Simulation summary

| compound | symmetry | system | experimental value | theory | remark | result |
|---|---|---|---|---|---|---|
| lead bismuth antimonide (PbBi<sub>3</sub>Sb<sub>6</sub>) | R3m | - | - | r2SCAN+rVV10 | - | bulk modulus K 36 GPa |
| aluminum nitride | - | temperature: 300, grain: 20 | thermal conductivity = 180 W/(m K) (ceramic, sintered) | HSE06 | - | lattice thermal conductivity along the most conductive direction at 300 K from the Boltzmann transport equation with HSE06 343.44 W/mK; average isotopically pure lattice thermal conductivity at 300 K (BTE, HSE06) 333.29 W/mK; fractional four-phonon scattering rate Γ<sub>4</sub>/Γ<sub>tot</sub> of heat-carrying phonons at 300 K from the HSE06 Boltzmann transport equation (BTE) 2.1 %; phonon mean free path at 50% cumulative lattice thermal conductivity at 300 K (BTE, HSE06) 260.2 nm; phonon thermal conductivity along a at 300 K from the BTE with HSE06 force constants 343.44 W/mK; lattice thermal conductivity along the b axis at 300 K from the Boltzmann transport equation with HSE06 343.44 W/mK |
| Pb<sub>7</sub>Bi<sub>4</sub>Te<sub>11</sub>Se<sub>2</sub> | P-1 | temperature: 600, bands: hse06 | - | Boltzmann transport at a constant relaxation time (r2SCAN's bands fitted to HSE06's, with spin-orbit coupling) | - | undoped Seebeck coefficient at 600 K -282 μV K⁻¹ |
| Nb4CoNi | P4/mcc | - | - | r2SCAN | - | net magnetization 0.00 Bohr magnetons per atom |
| Li2CuVSe2S2 | Pmn21 | - | - | r2SCAN | - | enthalpy of formation -0.94 eV atom⁻¹ |
| Y4ZrN3Cl4 | R-3m | - | - | r2SCAN+D4 | - | photon-energy span of the hyperbolic band 1.23 eV; C*<sub>ab</sub> 16; CIE L* 63; color coordinate a* -6; CIELAB b* 14; minimum plasma energy over polarizations 0.05 eV |
| Dy-Pt-Al compound DyPtAl | Pnma | - | - | r2SCAN | - | bulk modulus K 124 GPa |
| BaCu2O4 | C2/m | temperature: 300 | - | HSE06 | - | lattice thermal conductivity along the most conductive direction at 300 K from the Boltzmann transport equation with HSE06 24.57 W/mK; average isotopically pure lattice thermal conductivity at 300 K (BTE, HSE06) 9.66 W/mK; fractional four-phonon scattering rate Γ<sub>4</sub>/Γ<sub>tot</sub> of heat-carrying phonons at 300 K from the HSE06 Boltzmann transport equation (BTE) 14.6 %; phonon mean free path at 50% cumulative lattice thermal conductivity at 300 K (BTE, HSE06) 13.0 nm; phonon thermal conductivity along a at 300 K from the BTE with HSE06 force constants 1.54 W/mK; lattice thermal conductivity along the b axis at 300 K from the Boltzmann transport equation with HSE06 24.57 W/mK |
| AsTeI | R3m | - | - | HSE06+D3, of the electrons alone, at long wavelengths | - | optical birefringence 1.094; optical refractive index 3.824 |
| Y2WMoB8 | Pmc21 | - | - | HSE06 | - | theoretical band gap 0.46 eV |
| thallium gallium telluride (TlGa<sub>5</sub>Te<sub>8</sub>) | I-4m2 | (211) slab | - | r2SCAN+rVV10 | may be polar | surface energy per unit area 0.41 J m-2 |
| CsRb<sub>3</sub>Ir<sub>4</sub>Ta<sub>4</sub>O<sub>24</sub> | P312 | - | - | r2SCAN | - | calculated density 6.10 g/cm^3; energy above the convex hull of competing phases 110 meV atom⁻¹; cohesion energy 5.46 eV atom⁻¹ |
| SiPF7 | P1 | - | - | r2SCAN+rVV10 | - | bulk modulus K 9 GPa |
| β-rhenium dioxide | - | - | density = 11.4 g/cm³ (orthorhombic, 298 K) | PBEsol | - | calculated density 11.73 g/cm^3; energy above the convex hull of competing phases -38 meV atom⁻¹; total DOS at the Fermi energy 0.31 per eV per atom |
| monoclinic Lu2O3 | C2/m | - | Lu2O3 (Mn2O3 type, Ia-3): bulk modulus = 139.74 GPa (polycrystal, 293 K, adiabatic, 96% dense, resonance) | r2SCAN | - | bulk modulus K 171 GPa |
| DySc2Ta3N6 | P63/mcm | - | - | r2SCAN | 4f moments left out | net magnetization 0.00 Bohr magnetons per atom |
| yttrium tantalum oxide (YTa<sub>3</sub>O<sub>6</sub>) | P-62m | start: r²SCAN, carriers: both | - | G₀W₀@r2SCAN | - | G₀W₀ conduction-band effective mass in the light-mass direction 0.86 m_e; G₀W₀ conduction-band effective mass in the heavy-mass direction 1.87 m_e; assured electron DOS mass m<sub>de</sub> from one-shot GW 2.77 m_e; G0W0 Fermi surface complexity factor for electrons 3; assured electron complexity factor (G0W0) 3; single-shot GW effective mass of holes in the lightest direction 0.66 m_e |
| Hf2B2C | R-3m | - | - | r2SCAN | - | electrical resistivity at 300 K 7.4 uOhm cm |
| MgNbN2 | P63/mmc | - | - | r2SCAN | - | V/N 10.4 Å³ per atom |
| LiZnInAsP | Pmm2 | - | - | r2SCAN | - | electronic part of the relative permittivity at the r²SCAN level 10.63 |
| IrSbS<sub>3</sub> | Pnma | - | - | HSE06+D3 | - | theoretical direct gap E<sub>g</sub>^dir 1.75 eV; theoretical electronic band gap E<sub>g</sub> with SOC included 0.99 eV; calculated density 7.34 g/cm^3; energy above the convex hull of competing phases 9 meV atom⁻¹ |
| PdAs2Se2 | R-3m | spin-orbit: if heavy | - | r2SCAN | - | α²F-weighted log-average phonon energy from r2SCAN, including any correction for SOC 11.5 meV; clean-limit λ<sub>L</sub> (r2SCAN, SOC-corrected where applicable) 81 nm; ξ<sub>clean</sub> (r²SCAN, incl. spin-orbit coupling correction, if any) 346 nm; relative width of the superconducting gap distribution on the Fermi surface in r2SCAN, with any spin-orbit coupling correction 42 %; λ⟨ω²⟩ (r2SCAN, with any SOC correction) 124 meV² |
| HfTi2O | Cmmm | - | - | r2SCAN | - | bulk modulus K 161 GPa |
| rutile germanium dioxide | P4<sub>2</sub>/mnm | temperature: 300 | GeO2 (P42/mnm): thermal conductivity = 52.9 W/(m K) (film, 1100 nm, along c, 300 K, time-domain thermoreflectance) | r2SCAN+rVV10 | - | phonon thermal conductivity κ<sub>ph</sub> in the direction where it is highest, from the Boltzmann equation with r2SCAN at 300 K 65.02 W/mK; average LTC at 300 K excluding isotope scattering, from r2SCAN Boltzmann transport calculations 52.48 W/mK; proportion of heat-carrying phonon scattering due to four-phonon interactions in an r2SCAN BTE calculation at 300 K 2.0 %; phonon MFP at 50% of cumulative κ<sub>L</sub> at 300 K from the Boltzmann transport equation with r2SCAN 64.7 nm; lattice thermal conductivity κ<sub>a</sub> at 300 K from r2SCAN BTE calculations 41.86 W/mK; κ<sub>L</sub> along b at 300 K (r2SCAN, phonon BTE) 41.86 W/mK |
| BaSbO3 | R-3 | - | - | r2SCAN | - | net magnetization 0.00 Bohr magnetons per atom |
| Zn6ScHfN6 | P-3m1 | - | - | r2SCAN | - | V/N 11.5 Å³ per atom |
| molybdenum trioxide | P2<sub>1</sub>2<sub>1</sub>2<sub>1</sub> | - | MoO3 (Pnma): static permittivity = 20 (300 K, average over directions) | HSE06 | - | static relative permittivity 20.4 |
| Ag<sub>2</sub>In<sub>2</sub>Te<sub>3</sub>S | C2 | - | - | AMSET without the carriers' screening of phonons (r2SCAN's bands fitted to HSE06's, with spin-orbit coupling) | - | AMSET-calculated electron mobility μ<sub>e</sub> at 600 K 290 cm² V⁻¹ s⁻¹; n-type Seebeck coefficient S (10¹⁹ cm⁻³, 600 K, AMSET) -137 μV K⁻¹; AMSET-calculated n-type mobility at 600 K along the axis with the second-highest mobility 276 cm² V⁻¹ s⁻¹; polar optical phonon scattering rate of electrons in the pure crystal at 600 K 44.3 per ps; POP share of the total electron scattering rate at 600 K (pure crystal) 94 %; σ (AMSET, n<sub>e</sub> = 10¹⁹ cm⁻³, T = 600 K) 305 S/cm |
| tantalum oxyphosphate | P4/n | - | - | DD-r2SCANH with spin-orbit coupling | - | theoretical band gap 6.72 eV |
| cesium magnesium antimonide (Cs<sub>2</sub>MgSb) | R3m | - | - | r2SCAN | - | calculated density 3.00 g/cm^3; energy above the convex hull of competing phases 113 meV atom⁻¹; cohesion energy 1.85 eV atom⁻¹ |
| Mo2S | P4/nmm | - | - | r2SCAN | - | net magnetization 0.00 Bohr magnetons per atom |
| MgGaAl2 | P4/mmm | - | - | r2SCAN+rVV10 | - | plasma energy along the a direction 9.69 eV; Drude plasma frequency for E ∥ b 9.69 eV; Drude plasma frequency for E ∥ c 9.79 eV; highest Drude plasma frequency along any direction 9.79 eV |